Simulation summary

wurtz-stannite Cu₂HgSiSe₄, Sb incorporated on the Hg sublattice, sublattice concentration 1/4
functional: HSE06
calculated widest gap near the Fermi level: 1.083 eV
calculated gap between filled and empty levels: 0.000 eV

Ga₅Al₂PAs₆ [I4̄m2, No. 119], Te incorporated on the As sublattice (site 2 of 3), sublattice concentration 1/12
functional: HSE06
calculated widest gap near the Fermi level: 1.445 eV
calculated gap between filled and empty levels: 0.000 eV

lanthanum zirconium oxide (La₂Zr₂O₇) [Fd3̄m, No. 227]
functional: HISS
calculated widest gap near the Fermi level: 6.519 eV
calculated gap between filled and empty levels: 6.519 eV

KCaCl3 [Cmcm]
functional: HSE06
calculated widest gap near the Fermi level: 6.858 eV
calculated gap between filled and empty levels: 6.858 eV

HfSn4S2Se8 [P3m1]
functional: r2SCAN+rVV10
calculated widest gap near the Fermi level: 0.728 eV
calculated gap between filled and empty levels: 0.728 eV

calcium metaniobate (CaNb₂O₆) [C2/m, No. 12], neutral vacancy on the Ca sublattice, 36-atom supercell
functional: DSH
calculated widest gap near the Fermi level: 3.247 eV
calculated gap between filled and empty levels: 1.961 eV
net spin moment of the cell: 2 μB
largest spin moment on one atom: 0.679 μB

ordered In₀.₂₅Ga₀.₅Al₀.₂₅P [P1, No. 1], neutral In-on-Al antisite defect, 48-atom supercell
functional: r2SCAN
calculated widest gap near the Fermi level: 1.578 eV
calculated gap between filled and empty levels: 1.578 eV

Bi2S3O12 [C2/c]
functional: r2SCAN
calculated widest gap near the Fermi level: 5.033 eV
calculated gap between filled and empty levels: 5.033 eV

ordered In₀.₃₇₅Ga₀.₆₂₅Se [P3m1, No. 156], Pb incorporated on the Ga sublattice (site 4 of 5), sublattice concentration 1/15
functional: DD-PBE0
remark: doubtful
calculated widest gap near the Fermi level: 0.281 eV
net spin moment of the cell: 1 μB

GaAl₅As₂Sb₄ [P3m1, No. 156], neutral vacancy on the As sublattice (site 2 of 2), 48-atom supercell
functional: Hartree-Fock
calculated widest gap near the Fermi level: 0.643 eV
calculated gap between filled and empty levels: 0.000 eV

In2Ga2S3Se3 [Cm]
functional: HSE06+D3(BJ)
calculated widest gap near the Fermi level: 0.943 eV
calculated gap between filled and empty levels: 0.943 eV

epsilon-indium(II) selenide [P6̄m2, No. 187], Re incorporated on the In sublattice (site 2 of 2), sublattice concentration 1/16
functional: DD-r2SCANH
remark: doubtful: the moment doesn't fit the electron count, so bands are partly filled on this k-mesh
calculated widest gap near the Fermi level: 0.640 eV
calculated gap between filled and empty levels: 0.000 eV
net spin moment of the cell: 1.5 μB
largest spin moment on one atom: 0.986 μB
experiment: undoped InSe (P-6m2): band gap = 1.31 eV (4 K, near-band-edge photoluminescence peak)

Ag4CdGe2S7 [Cc], Se substituting for S (site 2 of 7), 1 in 14
functional: r2SCAN+D3(BJ)-ATM
calculated widest gap near the Fermi level: 1.019 eV
calculated gap between filled and empty levels: 1.019 eV

Sr₂VN₃ [C2/c, No. 15], Ta incorporated on the vanadium sublattice, sublattice concentration 1/4
functional: DD-RSH-CAM
calculated widest gap near the Fermi level: 3.303 eV
calculated gap between filled and empty levels: 3.303 eV

tetragonal barium tungsten oxide, Bi incorporated on the Ba sublattice, sublattice concentration 1/4
functional: r2SCAN+SOC
calculated widest gap near the Fermi level: 3.069 eV
calculated gap between filled and empty levels: 0.631 eV

alpha-SnS [Pnma], Ni substituting for Sn, 1 in 16
functional: TPSSh
remark: doubtful
calculated widest gap near the Fermi level: 0.801 eV
experiment: undoped SnS (Pnma): band gap = 1.1 eV

ScInMn₂O₆ [R3, No. 146]
functional: r2SCAN
calculated widest gap near the Fermi level: 0.821 eV
calculated gap between filled and empty levels: 0.383 eV

zinc-blende boron monoarsenide
functional: M08-HX
calculated widest gap near the Fermi level: 3.684 eV
calculated gap between filled and empty levels: 3.684 eV
experiment: band gap = 1.82 eV (zincblende)

Ruddlesden-Popper Ba₂ZrO₄ [I4/mmm, No. 139]
functional: HSE06
calculated widest gap near the Fermi level: 4.624 eV
calculated gap between filled and empty levels: 4.624 eV

chalcopyrite silver aluminum ditelluride, Ga incorporated on the Al sublattice, sublattice concentration 1/8
functional: r2SCAN
calculated widest gap near the Fermi level: 1.470 eV
calculated gap between filled and empty levels: 1.470 eV
experiment: undoped AgAlTe2 (chalcopyrite, I-42d): band gap = 2.35 eV

ordered GeSb₂Se₀.₅Te₃.₅ [Cm, No. 8], Ti incorporated on the Sb sublattice (site 1 of 4), sublattice concentration 1/12
functional: HSE06
calculated widest gap near the Fermi level: 0.429 eV
calculated gap between filled and empty levels: 0.429 eV
net spin moment of the cell: 1 μB
largest spin moment on one atom: 0.973 μB

YLuS₃ [Cmcm, No. 63]
functional: SOGGA
calculated widest gap near the Fermi level: 0.615 eV
calculated gap between filled and empty levels: 0.615 eV

chalcopyrite magnesium germanium diarsenide, Ti incorporated on the Mg sublattice, sublattice concentration 1/8
functional: HSE06
calculated widest gap near the Fermi level: 1.189 eV
calculated gap between filled and empty levels: 1.189 eV
net spin moment of the cell: 2 μB
largest spin moment on one atom: 1.490 μB

CdHgS2 [R3m]
functional: HSE06
calculated widest gap near the Fermi level: 1.215 eV
calculated gap between filled and empty levels: 1.215 eV